Calculated properties

Calculations on cubic yttrium monophosphide (YP) (Fm-3m) with AM05 yield a near-Fermi-level density of states (DOS, window half-width ≈ 0.2 eV) of 0.116 states/eV per atom.
Experimentally, NbN (Fm-3m) has a plasma energy of 7.17 eV (film, 295 K, Drude-Lorentz fit to published optical spectra) and a plasma energy of 8.89 eV (film, Drude-Lorentz fit to a published dielectric function). With AM05, we obtain for delta′-niobium mononitride (+2.4% (0001) biaxial strain) a near-Fermi-level density of states (DOS, window half-width ≈ 0.2 eV) of 0.244 states/eV per atom, a mean Fermi speed of 4.886 10⁵ m/s, a ħω_p (directional average) of 3.844 eV, a basal-plane Drude plasma energy ħω_p of 3.589 eV, an intraband plasma frequency ωp (E ∥ c) of 4.307 eV and a directionally averaged resistivity–mean free path product of 17.25 10⁻¹⁶ Ω m².
Calculations on trigonal Ti2HfCN2 (P3m1) with WC yield a near-Fermi-level density of states (DOS, window half-width ≈ 0.2 eV) of 0.351 states/eV per atom.
As measured, Tc (hcp, P63/mmc) has a shear modulus of 123 GPa (polycrystal, 298 K) and a Young's modulus of 322 GPa. Calculations on face-centered cubic technetium with GGA-PBE yield a near-Fermi-level density of states (DOS, window half-width ≈ 0.2 eV) of 1.119 states/eV per atom, a mean Fermi speed of 6.733 10⁵ m/s, a VRH shear modulus G of 135.4 GPa, a Hill-averaged Young's modulus of 353.4 GPa, an elastic constant C11 of 434.1 GPa and an elastic constant C12 of 236.9 GPa.
Measurements on unstrained Al (Fm-3m) find a plasma energy of 14.8 eV and a product of resistivity and mean free path of 7.6 10⁻¹⁶ Ω m² (single crystal, by Fuchs' model, residual resistivity against thickness). With r²SCAN, we obtain for face-centered cubic aluminum (-0.5% [110] uniaxial strain) a near-Fermi-level density of states (DOS, window half-width ≈ 0.2 eV) of 0.347 states/eV per atom, a mean Fermi speed of 15.40 10⁵ m/s, a ħω_p (directional average) of 12.39 eV, a directionally averaged resistivity–mean free path product of 5.306 10⁻¹⁶ Ω m², an energy relative to the unstrained structure of 0.272 meV per atom and a σ_uniaxial (tensile > 0) of -0.859 GPa.
With GGA-PBEsol, we obtain for In2PSb (P3m1) a near-Fermi-level density of states (DOS, window half-width ≈ 0.2 eV) of 0.058 states/eV per atom, a VRH shear modulus G of 23.11 GPa, a Hill-averaged Young's modulus of 60.25 GPa, an elastic constant C11 of 82.63 GPa, an elastic constant C12 of 38.41 GPa and an elastic constant C13 of 28.86 GPa.
Calculations on orthorhombic niobium monoboride (NbB) (Cmcm) (at the lattice parameters of WB) with PW91 yield a near-Fermi-level density of states (DOS, window half-width ≈ 0.2 eV) of 0.214 states/eV per atom and a mean Fermi speed of 6.537 10⁵ m/s.
With GGA-PBEsol, we obtain for rhombohedral NaTiSe2 (R-3m) (at the lattice parameters of NaTiS2) a near-Fermi-level density of states (DOS, window half-width ≈ 0.2 eV) of 0.537 states/eV per atom and a mean Fermi speed of 3.563 10⁵ m/s.
With LDA, we obtain for alpha-zirconium (P63/mmc) a near-Fermi-level density of states (DOS, window half-width ≈ 0.2 eV) of 1.041 states/eV per atom, a ħω_p (directional average) of 4.190 eV, a basal-plane Drude plasma energy ħω_p of 4.010 eV, an intraband plasma frequency ωp (E ∥ c) of 4.529 eV, a directionally averaged resistivity–mean free path product of 12.10 10⁻¹⁶ Ω m² and a ρλ figure of merit for basal-plane transport of 14.29 10⁻¹⁶ Ω m².
In experiments on Nb (Im-3m), the plasma energy is 7.91 eV (from infrared Drude fit, optical) and the product of resistivity and mean free path is 3.7 10⁻¹⁶ Ω m² (the empirical constant of Goodman and Kuhn). Calculations on Nb (Im-3m) with GGA-PBEsol yield a near-Fermi-level density of states (DOS, window half-width ≈ 0.2 eV) of 1.482 states/eV per atom, a mean Fermi speed of 5.728 10⁵ m/s, a ħω_p (directional average) of 9.455 eV and a directionally averaged resistivity–mean free path product of 3.816 10⁻¹⁶ Ω m².
Calculations on cubic NiRu2Al (F-43m) with r²SCAN yield a near-Fermi-level density of states (DOS, window half-width ≈ 0.2 eV) of 1.185 states/eV per atom and a mean Fermi speed of 1.629 10⁵ m/s.
Calculations on rock salt titanium monocarbide (Fm-3m) (+1.6% (110) biaxial strain, out-of-plane dimension fixed) with r²SCAN yield a near-Fermi-level density of states (DOS, window half-width ≈ 0.2 eV) of 0.133 states/eV per atom, a ħω_p (directional average) of 3.786 eV, a directionally averaged resistivity–mean free path product of 23.50 10⁻¹⁶ Ω m², an energy relative to the unstrained structure of 10.09 meV per atom and a half-trace of the in-plane stress tensor (compression negative) of 9.636 GPa.
Calculations on cubic trinickel silicide (Ni3Si) (Pm-3m) (-0.8% [111] uniaxial strain) with GGA-PBEsol (remark: doubtful) yield a near-Fermi-level density of states (DOS, window half-width ≈ 0.2 eV) of 0.455 states/eV per atom.
Calculations on NbC (P-6m2) with PBE+SOC yield a near-Fermi-level density of states (DOS, window half-width ≈ 0.2 eV) of 0.847 states/eV per atom and a mean Fermi speed of 3.535 10⁵ m/s.
With optB86b-vdW, we obtain for AlTaCN (P3m1) a near-Fermi-level density of states (DOS, window half-width ≈ 0.2 eV) of 0.499 states/eV per atom and a mean Fermi speed of 2.491 10⁵ m/s.
Calculations on cubic InRh (Pm-3m) (at the lattice parameters of YRh) with GGA-PBEsol yield a near-Fermi-level density of states (DOS, window half-width ≈ 0.2 eV) of 0.686 states/eV per atom, a mean Fermi speed of 3.635 10⁵ m/s, a ħω_p (directional average) of 4.370 eV and a directionally averaged resistivity–mean free path product of 12.88 10⁻¹⁶ Ω m².
Calculations on tetragonal ZrRuN (P4/nmm) with GGA-PBEsol yield a near-Fermi-level density of states (DOS, window half-width ≈ 0.2 eV) of 0.935 states/eV per atom, a spin polarization ratio near the Fermi energy of 9.01 %, a maximum local spin moment of 0.324 Bohr magnetons, a ħω_p (directional average) of 4.619 eV, a basal-plane Drude plasma energy ħω_p of 5.476 eV and an intraband plasma frequency ωp (E ∥ c) of 2.013 eV.
Calculations on tetragonal Mo2RhPt (P4mm) (at the lattice parameters of Ru2RhPt) with GGA-PBE yield a near-Fermi-level density of states (DOS, window half-width ≈ 0.2 eV) of 0.605 states/eV per atom and a mean Fermi speed of 5.109 10⁵ m/s.
Calculations on hexagonal tantalum diboride with PW91+SOC yield a near-Fermi-level density of states (DOS, window half-width ≈ 0.2 eV) of 0.340 states/eV per atom and a mean Fermi speed of 8.433 10⁵ m/s.
With GGA-PBEsol, we obtain for Ti2AlC MAX phase (P63/mmc) (on the lattice of Ti2GaC) a near-Fermi-level density of states (DOS, window half-width ≈ 0.2 eV) of 0.325 states/eV per atom.
Calculations on hcp Re (P63/mmc) (+2.4% biaxial strain in the (0001) plane, other dimensions held) with r²SCAN yield a near-Fermi-level density of states (DOS, window half-width ≈ 0.2 eV) of 0.852 states/eV per atom, a mean Fermi speed of 4.590 10⁵ m/s, an energy relative to the unstrained structure of 45.62 meV per atom and a half-trace of the in-plane stress tensor (compression negative) of 19.29 GPa.
Experimentally, Li (Im-3m) has a shear modulus of 4.24 GPa (bcc, 298 K), a Young's modulus of 11.7 GPa (bcc), a C11 of 13.5 GPa (cubic, single crystal, 298 K, adiabatic) and a C12 of 11.3 GPa (single crystal). Calculations on body-centered cubic metallic lithium with GGA-PBEsol yield a near-Fermi-level density of states (DOS, window half-width ≈ 0.2 eV) of 0.484 states/eV per atom, a mean Fermi speed of 8.314 10⁵ m/s, a VRH shear modulus G of 4.17 GPa, a Hill-averaged Young's modulus of 11.33 GPa, an elastic constant C11 of 14.40 GPa and an elastic constant C12 of 12.97 GPa.
Calculations on orthorhombic cobalt monoboride (CoB) (Pnma) with LDA (remark: doubtful: the average over energy may be far from the value at the Fermi level itself, and can even change the other way) yield a near-Fermi-level density of states (DOS, window half-width ≈ 0.2 eV) of 0.184 states/eV per atom.
Experimentally, HfN (Fm-3m) has a plasma energy of 8.09 eV (film, 295 K, Drude-Lorentz fit to published optical spectra). With r²SCAN, we obtain for rock-salt HfN (Fm-3m) a near-Fermi-level density of states (DOS, window half-width ≈ 0.2 eV) of 0.298 states/eV per atom, a mean Fermi speed of 11.14 10⁵ m/s, a ħω_p (directional average) of 9.331 eV and a directionally averaged resistivity–mean free path product of 6.596 10⁻¹⁶ Ω m².
Calculations on D03 Cu3Al (at 15 GPa) with GGA-PBE yield a near-Fermi-level density of states (DOS, window half-width ≈ 0.2 eV) of 0.260 states/eV per atom and a mean Fermi speed of 11.88 10⁵ m/s.
With r2SCAN+rVV10, we obtain for ScGa2InN4 (Cmmm) a near-Fermi-level density of states (DOS, window half-width ≈ 0.2 eV) of 0.068 states/eV per atom.
Calculations on hexagonal close-packed lanthanum (at 8 GPa) with GGA-PBEsol (remark: doubtful) yield a near-Fermi-level density of states (DOS, window half-width ≈ 0.2 eV) of 1.397 states/eV per atom.
Calculations on tetragonal Ti2HfC3 (I4/mmm) with GGA-PBEsol yield a near-Fermi-level density of states (DOS, window half-width ≈ 0.2 eV) of 0.141 states/eV per atom, a VRH shear modulus G of 184.1 GPa, a Hill-averaged Young's modulus of 445.6 GPa, an elastic constant C11 of 498.4 GPa, an elastic constant C12 of 154.7 GPa and an elastic constant C13 of 112.9 GPa.
With WC, we obtain for orthorhombic VNbCN (Pmm2) a near-Fermi-level density of states (DOS, window half-width ≈ 0.2 eV) of 0.705 states/eV per atom and a mean Fermi speed of 2.691 10⁵ m/s.
Calculations on tetragonal YC2 (I4/mmm) (+0.75% shear strain between [001] and [100]) with GGA-PBEsol yield a near-Fermi-level density of states (DOS, window half-width ≈ 0.2 eV) of 0.255 states/eV per atom, a mean Fermi speed of 9.390 10⁵ m/s, a ħω_p (directional average) of 7.081 eV, a directionally averaged resistivity–mean free path product of 10.07 10⁻¹⁶ Ω m², an energy relative to the unstrained structure of 0.002 meV per atom and a shearing stress of 0.024 GPa.
With LDA, we obtain for rhombohedral ordered Sn0.25Si0.75 (R3m) (at the lattice parameters of GeSi3) a near-Fermi-level density of states (DOS, window half-width ≈ 0.2 eV) of 0.073 states/eV per atom.
Calculations on hexagonal niobium disilicide with LDA yield a near-Fermi-level density of states (DOS, window half-width ≈ 0.2 eV) of 0.386 states/eV per atom.